When LaFe2TiO6 (P3m1) is calculated with PBE, the mean atomic volume is 11.7 Å3/atom.
We ran PET-OMat-S (machine-learned potential) on Rb2K2PCl (R-3m) and found that its elastic constant C44 is 5.19 GPa.
When BaMgSi (P4/nmm) is calculated with PET-OMAD-S (machine-learned potential), the mean atomic volume is 27.3 Å3/atom. In the lab, it shows a volume of 27.88 Å³/atom (diffraction).
When Ru2NiGe2Si (P3m1) is calculated with MACE-MPA-0 (machine-learned potential), the E_f is -0.20 eV/atom.
When CrPtO2 (C2/m) (+2% biaxial strain in the (010) plane) is calculated with PBE, the largest single-site spin moment (m_max) is 2.614 Bohr magnetons.
We ran PBE on ordered Hf0.5Zr0.5NbN2 (Pmmm) (+1.5% biaxial strain in the (100) plane) and found that its mean atomic volume is 11.5 Å3/atom.
When Sn2HfTiO6 (I4mm) (at 8 GPa) is calculated with PBEsol, the mean atomic volume is 12.5 Å3/atom.
When CaCo2O4 (Fd-3m) is calculated with MS2 (remark: doubtful: it includes the strain energy of another functional's geometry), the E_f is -2.00 eV/atom.
We ran r²SCAN on Ba2SrSi6N2O12 (P3) (at 3 GPa) and found that its dilatation ΔV/V is -3.640 %.
When Hg2ZnSSe2 (Cm) is calculated with MACE-MPA-0 (machine-learned potential) (remark: without LO-TO splitting), the highest optical phonon frequency at Γ is 260 cm⁻¹.
When orthorhombic PtSi (Pnma) (+0.8% uniaxial strain along [001]) is calculated with PET-OMAD-S (machine-learned potential), the total energy per atom referenced to zero strain is 0.617 meV per atom and the applied uniaxial stress (σ > 0 for tension) is 1.607 GPa.
When 3R-MoSSe is calculated with PBE, the calculated E_gap is 0.66 eV. Experimentally, MoSSe (Janus 1H monolayer, P3m1) has an optical gap of 1.75 eV (monolayer, 77 K, photoluminescence).
When a 2D slab of Mg2GeBr6 is calculated with PW91, the calculated E_gap is 3.13 eV.
When CrMnP2S6 (C2) (+1.5% biaxial strain in the (001) plane, other dimensions held) is calculated with vdW-DF, the largest single-site spin moment (m_max) is 4.317 Bohr magnetons, the total energy per atom referenced to zero strain is 3.758 meV per atom and the avg. in-plane stress (+ = tension) is 1.708 GPa.
When ordered In1.5Ga0.5NAs (P3m1) is calculated with r²SCAN, the density of electronic states g(E) within roughly 0.2 eV on either side of the Fermi level is 0.088 states/eV per atom.
When MnCoPtPd (Pmm2) (-0.5% uniaxial strain along [100]) is calculated with PBE, the calculated E_gap is 0.00 eV.